Calculated properties

TM gives a neutral vacancy on the Sc sublattice (site 2 of 2) in Sc₄SnC₂Se (P-6m2, no. 187) (32-atom supercell) a density of states within about 0.4 eV of the Fermi level of 0.301 states/eV per atom. DFT (PBEsol) gives Mg-site In (site 5 of 5) in Mg₁₅Y (P-6m2, no. 187) (substituted fraction x = 1/30) a density of states within about 0.4 eV of the Fermi level of 0.488 states/eV per atom. HSE06 hybrid DFT gives a neutral vacancy on the Mo sublattice in HfZrMoZn (F-43m, no. 216) (32-atom supercell) a density of states within about 0.4 eV of the Fermi level of 0.647 states/eV per atom. r2SCAN meta-GGA predicts that neutral Cu on the Rh site in Rh₂CuAl₈ (C2/m, no. 12) (33-atom supercell) has a density of states within about 0.4 eV of the Fermi level of 0.255 states/eV per atom. DFT (PBEsol) gives a neutral Al vacancy (site 2 of 3) in La2Au3Al4Ge (P-4m2) (30-atom cell) a density of states within about 0.4 eV of the Fermi level of 0.476 states/eV per atom. r²SCAN+rVV10 predicts that neutral interstitial Te in W₂TiMoTe₈ (P-6m2, no. 187) (36-atom supercell) (remark: doubtful: the cells may differ in a second way, such as a distortion that only some of them made, so their differences needn't come from the stated change) has a density of states within about 0.4 eV of the Fermi level of 0.216 states/eV per atom. HSE12s gives Mo3GaB3 (Imm2) a density of states within about 0.4 eV of the Fermi level of 0.294 states/eV per atom. MS-PBEl gives La₃In₄Ge (I4/mcm, no. 140) a density of states within about 0.4 eV of the Fermi level of 0.623 states/eV per atom. r2SCAN meta-GGA gives a neutral vacancy on the Sc sublattice in ScGe₂ (C2/c, no. 15) (48-atom supercell) a density of states within about 0.4 eV of the Fermi level of 0.421 states/eV per atom. TM gives FePt₂Ni₅ (Cmmm, no. 65) a density of states within about 0.4 eV of the Fermi level of 1.071 states/eV per atom, a spin polarisation near the Fermi level of -51.71 % and a largest spin moment on one atom of 2.998 μB. HSEsol gives BaNiSb (P2₁3, no. 198) a density of states within about 0.4 eV of the Fermi level of 0.506 states/eV per atom. HSE06 hybrid DFT predicts that Zn-site Ni in Hf₃ZnO (Cmcm, no. 63) (substituted fraction x = 1/6) has a density of states within about 0.4 eV of the Fermi level of 0.448 states/eV per atom. HSE06 hybrid DFT predicts that TiCu₇Al₅ (C2, no. 5) has a density of states within about 0.4 eV of the Fermi level of 0.255 states/eV per atom. HSE06+D3(BJ) gives Ga-site Bi in hexagonal GaTe (P6₃/mmc, no. 194) (substituted fraction x = 1/16) a density of states within about 0.4 eV of the Fermi level of 0.007 states/eV per atom. LAK predicts that D019 Fe3Sn (P63/mmc) has a density of states within about 0.4 eV of the Fermi level of 0.472 states/eV per atom, a spin polarisation near the Fermi level of -38.31 % and a largest spin moment on one atom of 2.859 μB. When it is measured, the ordered moment is 2.27 μB (single crystal, for Fe, 2 K, SQUID saturation magnetisation per Fe). TASK gives Cu₂GeS₃ (Imm2, no. 44) a density of states within about 0.4 eV of the Fermi level of 0.074 states/eV per atom. DFT (PBEsol) gives Pd₅Au₂Cu (Pbam, no. 55) a density of states within about 0.4 eV of the Fermi level of 1.105 states/eV per atom. N12 predicts that Nb₁₅In (Pm-3m, no. 221) has a density of states within about 0.4 eV of the Fermi level of 1.148 states/eV per atom. HSE06 hybrid DFT predicts that Pt-site Ag in Pt₂CuIn₄ (R-3m, no. 166) (substituted fraction x = 1/8) has a density of states within about 0.4 eV of the Fermi level of 0.377 states/eV per atom. MS0 predicts that alpha-Sn (Fd-3m, no. 227) has a density of states within about 0.4 eV of the Fermi level of 0.085 states/eV per atom. BEEF-vdW predicts that neutral Fe on the Ni site (site 1 of 2) in FePdNi₆ (P-6m2, no. 187) (24-atom supercell) has a density of states within about 0.4 eV of the Fermi level of 1.126 states/eV per atom, a spin polarisation near the Fermi level of -64.60 %, a net spin moment of the cell of 22.72 μB and a largest spin moment on one atom of 2.877 μB. HSE06 hybrid DFT gives Al₂Mo₅ (R-3m, no. 166) a density of states within about 0.4 eV of the Fermi level of 0.565 states/eV per atom. r²SCAN+D3(BJ) gives Sc-site Ti in Mg₉LaSc₂ (C2/m, no. 12) (substituted fraction x = 1/6) a density of states within about 0.4 eV of the Fermi level of 0.738 states/eV per atom, a spin polarisation near the Fermi level of 7.06 %, a net spin moment of the cell of 4.374 μB and a largest spin moment on one atom of 1.997 μB. r²SCAN+SOC predicts that Zr₆Ru₂LiZn₃ (I4mm, no. 107) has a density of states within about 0.4 eV of the Fermi level of 0.568 states/eV per atom and an energy of mixing from Zr3RuZn2 and Zr3RuLi2 in the P4/mmm structure of -24.16 meV/atom. HISS gives a neutral vacancy on the La sublattice (12-fold site) in La₂Zn₂In₃ (P2₁/m, no. 11) (28-atom supercell) a density of states within about 0.4 eV of the Fermi level of 0.431 states/eV per atom. MS1 predicts that Hf₄SeS (P-6m2, no. 187) has a density of states within about 0.4 eV of the Fermi level of 0.437 states/eV per atom. HSE12s predicts that Sb substituting for Te (site 4 of 5) in Hf2Pt2Se3Te5 (Cm) (20% Sb) has a density of states within about 0.4 eV of the Fermi level of 0.186 states/eV per atom. r2SCAN meta-GGA predicts that Ti-site Nb in Ti₂W (P-3m1, no. 164) (substituted fraction x = 1/36) has a density of states within about 0.4 eV of the Fermi level of 1.305 states/eV per atom. r²SCAN+SOC predicts that La2PdCu3As4 (C222) has a density of states within about 0.4 eV of the Fermi level of 0.299 states/eV per atom. SOGGA gives Ta₆RhPt₅ (Immm, no. 71) a density of states within about 0.4 eV of the Fermi level of 0.586 states/eV per atom. r²SCAN-L gives Ca₂Mg₃Ag (P6₃/mmc, no. 194) a density of states within about 0.4 eV of the Fermi level of 0.622 states/eV per atom. HSE06 hybrid DFT predicts that ZrAuIn (P6₃mc, no. 186) has a density of states within about 0.4 eV of the Fermi level of 0.231 states/eV per atom.